Simulation summary

| Compound | Symmetry | Theory | Volume [Å³/atom] | experiment |
|---|---|---|---|---|
| Sr2CuO3 | Immm | PET-OMat-S (machine-learned potential) | 15 | volume = 14.54 Å³/atom (diffraction) |